DFT results

Task: estimate the PET-OMat-S (machine-learned potential) result for CaPd2P2 in I4/mmm, no. 139.
Answer: volume 17.0 A^3/atom

Experiment gives SiC (β, cubic, F-43m) a formation enthalpy of -65.3 kJ/mol (298 K).
Task: estimate the LDA result for SiC in Cmmm, no. 65.
Answer: formation enthalpy 0.36 eV atom⁻¹

Experiment gives InP (F-43m) a volume of 25.27 Å³/atom (diffraction).
Task: estimate the LDA result for WZ InP.
Answer: volume 24.6 A^3/atom

When unstrained TaC (Fm-3m) is measured, the volume is 11.04 Å³/atom (diffraction).
Q: What does PBEsol give for cubic TaC (uniaxial strain ∥ [001]: +1.2%)?
A: The volume is 11.0 A^3/atom.

Q: What does r2SCAN give for TiWGe in R3m, no. 160?
A: The near-Fermi-level density of states (DOS, window half-width ≈ 0.2 eV) is 0.853 states/eV per atom and the average band velocity magnitude at EF is 3.259 10⁵ m/s.

Experiment gives HfSiO4 (I41/amd) at ambient pressure a highest zone-centre phonon of 1018 cm⁻¹ (Raman spectroscopy).
Task: estimate the PBEsol result for HfSiO4 in I41/amd (at 6 GPa) (remark: without LO-TO splitting).
Answer: maximum zone-center phonon frequency (no LO-TO splitting) 1047 1/cm

Q: What does PET-OMAD-S (machine-learned potential) give for NbWMo2 in Cmmm, no. 65?
A: The formation enthalpy is -0.04 eV atom⁻¹.

Q: What does PBEsol+D3(BJ) give for zinc-blende AlP in F-43m, no. 216 (-1.2% (001) biaxial strain)?
A: The volume is 19.8 A^3/atom.

Q: What does PBEsol give for TiVC2 in R-3m?
A: The formation enthalpy is -0.74 eV atom⁻¹.

Q: What does LDA give for BSb in F-43m?
A: The directionally averaged hole effective mass (harmonic mean) is 0.219 m_e.

Q: What does PBEsol give for AgCuIn3 in P3m1, no. 156?
A: The ρλ along the c-axis is 9.979 10⁻¹⁶ Ω m².

Task: estimate the PET-OMAD-S (machine-learned potential) result for wolframite-type ScTaO4 in P2/c, no. 13.
Answer: GH 71.10 GPa, aggregate Young's modulus Y (VRH) 187.9 GPa, highest phonon frequency at q = 0 for the cell used in the calculation 808.1 1/cm, Hill-averaged Poisson ratio 0.322, longitudinal acoustic velocity (polycrystalline average) 6.240 km/s and transverse elastic wave velocity in the polycrystal 3.199 km/s

Q: What does PBEsol give for Pt5InP in P4/mmm, no. 123?
A: The volume is 15.5 A^3/atom.

Experiment gives unstrained ZnS (cubic, F-43m) a band gap of 3.68 eV (298 K).
Q: What does PW91 give for zinc-blende ZnS (uniaxial strain ∥ [111]: +1.5%)?
A: The theoretical bandgap is 2.12 eV.

Q: What does PET-OMAD-S (machine-learned potential) give for shandite-type Ni3Pb2Se2 (remark: without LO-TO splitting)?
A: The maximum zone-center phonon frequency (no LO-TO splitting) is 298 1/cm.

Task: estimate the TPSS result for zinc-blende BP in F-43m, no. 216 (uniaxial strain ∥ [111]: -0.5%).
Answer: total energy per atom referenced to zero strain 0.393 meV per atom and uniaxial tensile stress (negative in compression) -2.048 GPa